Calculated properties

SrLu2O4 (space group Pnma) by HSE06 -> lattice thermal conductivity κ<sub>a</sub> at 300 K (Boltzmann transport, HSE06 hybrid functional) 3.58 W/(m K), phononic thermal conductivity κ<sub>ph</sub> parallel to the crystallographic b axis at 300 K from the BTE at the HSE06 level 9.13 W/(m K), BTE-predicted c-direction phonon thermal conductivity κ<sub>ph</sub> at 300 K in HSE06 3.36 W/(m K), thermal-conductivity-weighted median phonon mean free path at 300 K from HSE06 BTE calculations 28.8 nm, average lattice thermal conductivity without isotope scattering at 300 K from the Boltzmann transport equation using HSE06 5.37 W/(m K), 4ph share of the total scattering rate of heat-carrying phonons at 300 K (HSE06 phonon BTE) 6.7 %
Er3Cu4Ge4 (space group Immm) by r²SCAN -> mean atomic volume 17.0 Å^3/atom; vs measured: volume 17.19 Å³/atom (diffraction)